DFT results

- NbZrSi2As2 (space group P4mm): PET-OMat-S (machine-learned potential) volume 17 Å³ per atom
- valentinite (diantimony trioxide): DFT (PBEsol) highest zone-centre vibration of the computed cell 656.5 cm⁻¹
- Hf5Pt3 (space group P-4m2): r2SCAN meta-GGA (remark: without LO-TO splitting) highest zone-center phonon frequency 231 cm⁻¹
- TiW2S5Te (space group Cm): MS1 (remark: doubtful: it includes the strain energy of another functional's geometry) formation energy -0.8 eV per atom
- LiPdZr4 (space group P4/mmm): optB88-vdW volume 20 Å³ per atom
- V2K2Br5Cl (space group Amm2): DFT (PBEsol) (remark: not the ground state) volume 28 Å³ per atom
- SrIrGe3 (space group I4mm): DFT (PBEsol) density of states within about 0.2 eV of the Fermi level 0.340 states/eV per atom, Drude plasma energy (mean over directions) 4.051 eV, Drude plasma energy (in the basal plane) 3.717 eV, Drude plasma energy (along c) 4.649 eV, resistivity times mean free path, ρλ (mean over directions) 19.69 10⁻¹⁶ Ω m², resistivity times mean free path, ρλ (in the basal plane) 24.05 10⁻¹⁶ Ω m²
- InCu3Pd2 (space group P-62m): r2SCAN meta-GGA resistivity from phonons at 300 K (in the basal plane) 5.774 μΩ cm, resistivity from phonons at 300 K (along c) 5.976 μΩ cm, electron-phonon coupling constant λ 0.276, electrons' mean free path at 300 K 15.54 nm
- Cd6S3Se2Te (space group C2/m): r2SCAN meta-GGA density 6.502 g/cm³, mean distance to the nearest neighbour 2.741 Å, lattice constant a 17.42 Å, lattice constant b 3.977 Å, lattice constant c 8.000 Å, β of the conventional cell 103.2 °
- Pt2HfCa (space group P4/mmm): r²SCAN+rVV10 density of states within about 0.2 eV of the Fermi level 0.501 states/eV per atom, mean Fermi velocity 6.105 10⁵ m/s
- Bi5SbWO12 (space group P1): r2SCAN meta-GGA calculated band gap 2.6 eV
- AuGeSb (space group P213): BEEF-vdW (remark: doubtful) density of states within about 0.4 eV of the Fermi level 0.464 states/eV per atom
- AlSnMg6 (space group P4/mmm), on the lattice of Mg6GaAl: r²SCAN+SOC (remark: doubtful: the k-mesh, or the interpolation on it, may be too coarse) density of states within about 0.2 eV of the Fermi level 0.383 states/eV per atom
- TaHfSe2Te2 (space group P2/m): HSE06+D3(BJ) volume 24 Å³ per atom
- wurtzite ZnS (space group P63mc): DFT (PBEsol) lowest optical phonon at the zone centre (negative if imaginary) 69.07 cm⁻¹, mean lattice thermal conductivity at 300 K 41.17 W/(m K), lattice thermal conductivity across the c axis at 300 K 40.58 W/(m K), lattice thermal conductivity along the c axis at 300 K 42.34 W/(m K), mean lattice thermal conductivity at 300 K with a single isotope of each element 47.04 W/(m K) [experiment: ZnS (F-43m): thermal conductivity 27 W/(m K) (300 K); ZnS (wurtzite, P63mc): thermal conductivity 27 W/(m K) (in the basal plane); ZnS (zincblende, F-43m): thermal conductivity 26.4 W/(m K) (273 K, mineral)]
- Nb4CN (space group C2/m): MS-PBEl density of states within about 0.2 eV of the Fermi level 0.420 states/eV per atom
- ordered Hg0.5Cd0.5S (space group P3m1): DFT (PBEsol) formation energy -0.4 eV per atom
- Cd6Te5Se (space group P31m): HSE06 hybrid DFT (remark: doubtful: it includes the strain energy of another functional's geometry) energy of mixing from CdSe and CdTe in the P63mc structure 5.065 meV/atom
- InBiO2S (space group P4mm), on the lattice of BiGaO2S: r²SCAN+D3(BJ) lowest optical phonon at the zone centre (negative if imaginary) 104.8 cm⁻¹, mean electronic relative permittivity 6.521, long-wavelength refractive index (mean over directions) 2.554, birefringence (extraordinary less ordinary index) -0.322
- AuV4SiC2 (space group P-6m2): HSE06 hybrid DFT calculated band gap 0.0 eV
- BaZnO2 (space group P3121), -3% uniaxial strain along [1-100], other dimensions held: r2SCAN meta-GGA energy relative to the unstrained cell 6.795 meV/atom, uniaxial stress, positive in tension -4.434 GPa
- Sr2NiZnN (space group P4/mmm): DFT-LDA calculated band gap 0.0 eV
- Cs2AlCl5 (space group I4mm): r²SCAN+D4 lowest optical phonon at the zone centre (negative if imaginary) 40.40 cm⁻¹, mean electronic relative permittivity 2.425, long-wavelength refractive index (mean over directions) 1.557, birefringence (extraordinary less ordinary index) -0.022
- W2NiCoSb4 (space group P-3m1): DFT (PBEsol) (remark: without LO-TO splitting) highest zone-center phonon frequency 247 cm⁻¹
- TiSi3C4 (space group P-4m2): AK13 mean electron effective mass 0.42 electron masses
- AlGa2P2As (space group P-3m1), at 6 GPa: HSE06 hybrid DFT calculated band gap 0.0 eV
- SnGe3S8 (space group P1): DFT (PBEsol) formation energy -0.3 eV per atom
- Al2PtRh (space group Cmmm): r²SCAN+SOC volume 14 Å³ per atom
- Nb2Co3O8 (space group P-1): r2SCAN meta-GGA volume 11 Å³ per atom
- GaVZr2N (space group Cmc21): optPBE-vdW volume 16 Å³ per atom
- GaIn2La3 (space group P-3m1), +0.75% uniaxial strain along [11-20]: HSE06 hybrid DFT lowest optical phonon at the zone centre (negative if imaginary) 62.13 cm⁻¹
- SnPt2VCa (space group I-4m2): HSE06 hybrid DFT volume 20 Å³ per atom